Calculated properties

HfO2 (space group P42/nmc), +1.2% uniaxial strain along [001] | MACE-MPA-0+D3(BJ) (machine-learned potential) | average volume per atom: 11.1 Å³ per atom [measured: unstrained HfO2 (P21/c): volume = 11.53 Å³/atom (diffraction)]
Sr2PdHgO4 (space group P4/mmm) | SevenNet-0 (machine-learned potential) | average volume per atom: 18.9 Å³ per atom
GaIn2P2As (space group P3m1) | PBEsol | average volume per atom: 25.0 Å³ per atom
GaPO4 (space group I-4) | PBE | average volume per atom: 15.6 Å³ per atom [measured: GaPO4 (P3121): volume = 12.60 Å³/atom (173 K, diffraction)]
ZnLi4GeO4 (space group C2/m) | MACE-MPA-0 (machine-learned potential) | average volume per atom: 10.8 Å³ per atom
magnesium vanadium oxide MgV2O6 (space group C2/m), +1.6% strain applied along the [100] axis | PET-MAD-S 1.6 (machine-learned potential) | average volume per atom: 13.4 Å³ per atom [measured: unstrained MgV2O6 (C2/m): volume = 11.28 Å³/atom (diffraction)]
Sr2SbH (space group P4/mmm) | SevenNet-l3i5 (machine-learned potential) | average volume per atom: 31.5 Å³ per atom
indium gallium aluminum phosphide InGaAlP3 (space group P3m1), -2.25% strain applied along the [1-100] axis | PET-OMAD-S (machine-learned potential) | average volume per atom: 21.7 Å³ per atom
Ti4C3Si (space group P63/mmc) | PBEsol | average volume per atom: 11.3 Å³ per atom
In5P2As3 (space group R3m) | PBEsol | average volume per atom: 27.1 Å³ per atom
Zn2SSe (space group I2_12_12_1) | Stillinger-Weber (force field) | average volume per atom: 21.5 Å³ per atom
In2GaAlN4 (space group P3m1), P3m1 order with 30% unlike pairs | GFN1-xTB (tight binding) | average volume per atom: 14.9 Å³ per atom
zinc-blende SiC, +1.2% strain applied along the [001] axis | PET-OMat-S (machine-learned potential) | average volume per atom: 10.5 Å³ per atom [measured: unstrained SiC (F-43m): volume = 10.35 Å³/atom (diffraction)]
SnGeN2 (space group Ima2), biaxial ε∥ = -2.25%, (001) plane | r2SCAN | average volume per atom: 13.5 Å³ per atom
strontium rhenium hydride Sr3ReH7 (space group P6_3/mmc), -3% strain applied along the [0001] axis | MACE-MPA-0 (machine-learned potential) | average volume per atom: 15.2 Å³ per atom
Ru4GeSi3 (space group R3), biaxial ε∥ = +3.6%, (11-20) plane | r2SCAN | average volume per atom: 14.0 Å³ per atom
indium aluminum antimonide InAlSb2 (space group P-4m2), biaxial ε∥ = +0.5%, (001) plane | PBEsol | average volume per atom: 31.9 Å³ per atom
delafossite AgAlO2 (space group R-3m), -3.6% uniaxial strain along [0001] | PBE | average volume per atom: 11.1 Å³ per atom [measured: unstrained AgAlO2 (P63/mmc): volume = 11.09 Å³/atom (diffraction)]
Si2GeSn (space group P3m1) | LDA | average volume per atom: 23.5 Å³ per atom
intermetallic RhCo (space group P4/mmm) | PBE | average volume per atom: 12.7 Å³ per atom
Hf2ZrNbO8 (space group Pmm2) | PBE | average volume per atom: 11.2 Å³ per atom
2H-AlP, +1% strain applied along the [1-100] axis | PBEsol | average volume per atom: 20.6 Å³ per atom
TiSSe (space group P3m1) | rev-vdW-DF2 | average volume per atom: 20.5 Å³ per atom
MgGdGa (space group P-62m) | SevenNet-0 (machine-learned potential) | average volume per atom: 23.3 Å³ per atom